Simulation summary

Within PET-MAD-S 1.6 (machine-learned potential), Ga4PtRhLi2 [#166] is found to have a lowest optical phonon at the zone centre (negative if imaginary) of 61.04 cm⁻¹. ordered In0.25Ga0.25Al0.5P (11-20) [#160] (film thickness 7.9 Å) was studied in GGA-PBEsol, where its ionization potential equals 5.57 eV. Au2Pd2Pt3Ni [#42] was studied in EAM (force field), where its bulk modulus equals 216 GPa. BAlAsSb (11-20) [#160] (film thickness 7.8 Å) was studied in GGA-PBE, where its calculated smallest direct gap equals 0.879 eV. Within PBEsol+D3(BJ), the point defect Ga_Ge in SrLi2GeS4 [#121] (+0.8% biaxial strain in the (001) plane, 1/4 doping) (remark: doubtful: it includes the strain energy of another functional's geometry) is found to have a substitution energy of 0.77 eV. CoRuSi2 [#123] was studied in GGA-PBEsol, where its lowest optical phonon at the zone centre (negative if imaginary) equals 133.3 cm⁻¹. chalcopyrite CdGeAs2 (110) [#122] (film thickness 4.2 Å) was studied in LDA, where its ionization potential equals 5.53 eV. A sheet of Cd2ZnCl6 [C2/m] (2 layers) was studied in PET-OMat-S+D3(BJ) (machine-learned potential), where its cleavage energy equals 0.20 J/m2. Within RPBE, rock-salt LaAs [#225] is found to have a density of states within about 0.4 eV of the Fermi level of 0.162 states/eV per atom. Within HSE, AlSb (110) [#216] (film thickness 13.1 Å) is found to have an ionization potential of 5.27 eV. Experiment gives the (110) surface of AlSb (F-43m) an ionisation energy of 5.22 eV (single crystal, (110) face, 2e+17 carriers per cm³, 300 K, p-type, photoemission threshold). Within MACE-MPA-0+D3(BJ) (machine-learned potential), rutile HfO2 (100) (film thickness 4.8 Å) is found to have a surface energy of 1.42 J/m2. Within GGA-PBEsol, TiO2-II [#60] is found to have a calculated widest gap near the Fermi level of 2.660 eV and a calculated gap between filled and empty levels of 2.660 eV. When TiO2 (Pbcn) is measured, the band gap is 3.18 eV (powder, nanostructure, valence-loss EELS and UV-VIS diffuse reflectance). Tl3Th (111) [#221] (film thickness 8.2 Å) was studied in r²SCAN, where its surface energy equals 0.76 J/m2. Within GGA-PBE, the (100) surface of Pd2InSb [Pmma] (7.9 Å film) is found to have a surface energy of 0.50 J/m2. Within r²SCAN, PtTiSiGe [#31] is found to have a density of states within about 0.2 eV of the Fermi level of 0.367 states/eV per atom. Within GGA-PBEsol, F substituting for O in NaO4I [C2/c] (1 in 16) is found to have a net spin moment of the cell of 1 μB and a largest spin moment on one atom of 0.190 μB. Within r²SCAN, Cu substituting for Ca in CaMgF4 [I41md] (1 in 4) is found to have a lattice constant a of 6.814 Å, a lattice constant c of 6.562 Å, a mean distance from the doped site to its 6 nearest neighbours of 2.081 Å and a change in volume per atom of -4.254 %. The point defect Si_Sb (next to 1 Ga and 3 In) in ordered In0.4Ga0.6As0.6Sb0.4 [#1] (1 of 6 replaced) was studied in SevenNet-l3i5 (machine-learned potential), where its substitution energy equals 0.39 eV. Within r²SCAN+D3(BJ), lonsdaleite-type Sn (0001) (H-passivated thin film, t = 11.6 Å) is found to have an ionization potential of 4.67 eV. Within HSE, Te5Se (100) [#5] (film thickness 5.9 Å) is found to have a calculated band gap of 0.63 eV. N substituting for O (site 2 of 4) in Y2TaNbO8 [C2] (6.25% N) was studied in mBJ, where its calculated gap between filled and empty levels equals 2.748 eV. ZnCd2S3 (11-20) [#156] (film thickness 4.1 Å) was studied in GGA-PBEsol (remark: doubtful: it includes the strain energy of another functional's geometry), where its surface energy equals 0.33 J/m2. Within MACE-MPA-0 (machine-learned potential), ordered Ge0.5Si0.5O2 [#4] is found to have a volume of 15.9 Å³/atom. Within GGA-PBEsol, Sm2O2Te [I4/mmm] is found to have a lattice constant a of 3.951 Å, a lattice constant c of 12.66 Å, a density of 7.737 g/cm³, a mean distance to the nearest neighbour of 2.509 Å and a shortest distance between two atoms of 2.271 Å. Measurements on it find a = 3.998, c = 12.655 Å (diffraction). Within LDA, Au substituting for Mg in rutile MgF2 [P42/mnm] (under +1.5% of biaxial strain in the (001) plane, 1 in 8) (remark: doubtful: it includes the strain energy of another functional's geometry) is found to have a substitution energy of 9.55 eV. Within GGA-PBE, ordered Sc0.8In0.2N [#166] is found to have a formation energy of -1.46 eV/atom. A sheet of W3SeS5 was studied in GGA-PBEsol (remark: doubtful), where its ionization potential equals 5.48 eV. Bi substituting for Pb in Pb2SnS3 [P-3m1] (1 in 8) was studied in WC (remark: doubtful: it includes the strain energy of another functional's geometry), where its substitution energy equals 0.80 eV. AlGaAs2 [Cm] was studied in GFN1-xTB (tight binding), where its bulk modulus equals 61 GPa. The (100) surface of Au2InSb [P21/m] (11.2 Å film) was studied in PBE+D3(BJ) (remark: doubtful: it includes the strain energy of another functional's geometry), where its surface energy equals 0.80 J/m2. Within GGA-PBE, a slab model of the (110) surface of KCl (t ≈ 11 Å, outermost K atoms replaced with Rb) is found to have an ionization potential of 5.53 eV. Within GGA-PBE, rock-salt CeTe is found to have a calculated band gap of 0.00 eV.